Computed values

* ordered Sn0.5Si1.5GeC (Pm, #6), at 20 GPa: rev-vdW-DF2 atomic volume 13.9 Å3/atom
* Sc2O3 (P4_2/mcm, #132): MACE-MPA-0 (machine-learned potential) atomic volume 13.5 Å3/atom; vs observed: Sc2O3 (Ia-3): volume 11.80 Å³/atom (diffraction)
* ordered Co2Ge0.25Si0.75 (Pm, #6): PET-OMat-S (machine-learned potential) atomic volume 10.9 Å3/atom
* Fe2CoNi (Pmma, #51), +3% biaxial strain in the (010) plane: GGA-PBEsol atomic volume 10.9 Å3/atom
* Al2PAs (R-3m): revPBE+D3(BJ) atomic volume 16.2 Å3/atom
* V2CO (R-3m, #166), -1% biaxial strain in the (0001) plane: GGA-PBE atomic volume 9.2 Å3/atom
* CoAu2Cu (C2/m, #12), at 3 GPa: EAM (force field) atomic volume 14.1 Å3/atom
* Ga2AlAs3 (Cm, #8): GFN1-xTB (tight binding) atomic volume 23.2 Å3/atom
* Au2Se3 (Fdd2, #43): RPBE atomic volume 26.1 Å3/atom
* ordered Ge0.3Si0.7 (R3m, #160), +0.8% biaxial strain in the (010) plane: GGA-PBEsol atomic volume 21.2 Å3/atom
* HfZr2SiO8 (P-4m2): PET-OMat-S (machine-learned potential) atomic volume 11.0 Å3/atom
* trigonal Mg3Bi2: DFT-LDA atomic volume 27.3 Å3/atom
* WSSe (P-6m2, #187): GFN1-xTB (tight binding) atomic volume 17.9 Å3/atom
* CoNi3Si8 (P4/mmm): SevenNet-l3i5 (machine-learned potential) atomic volume 13.2 Å3/atom
* HfZr2NbSe8 (Pmm2, #25): SevenNet-l3i5 (machine-learned potential) atomic volume 23.8 Å3/atom
* Sr2TiCoO6 (P4/mmm, #123), +4.5% uniaxial strain along [001]: CHGNet 0.3.0 (machine-learned potential) atomic volume 12.1 Å3/atom
* ordered Sn0.25Si0.25Ge0.5 (P3m1, #156), +2% biaxial strain in the (0001) plane: GFN1-xTB (tight binding) atomic volume 26.3 Å3/atom
* Mn2GaAl (Pmmm): MACE-MPA-0 (machine-learned potential) atomic volume 13.5 Å3/atom
* Rb2SnBrClI4 (I4mm, #107): r2SCAN+D3(BJ) atomic volume 38.9 Å3/atom
* 2H-WS2 (P63/mmc): DFT-LDA atomic volume 17.2 Å3/atom; vs observed: volume 17.68 Å³/atom (diffraction)
* ordered GaP0.6As0.4 (Cm, #8): PET-OMat-S (machine-learned potential) atomic volume 22.0 Å3/atom
* In2GaAs3 (P6_3mc, #186), +0.5% biaxial strain in the (0001) plane: PBEsol+D3(BJ) atomic volume 25.8 Å3/atom
* pyrite-type MgTe2 (Pa-3, #205): PET-OMat-S+D3(BJ) (machine-learned potential) atomic volume 28.4 Å3/atom; vs observed: volume 28.89 Å³/atom (diffraction)
* ordered WGe0.5Si1.5 (Aem2, #39): GGA-PBE atomic volume 14.2 Å3/atom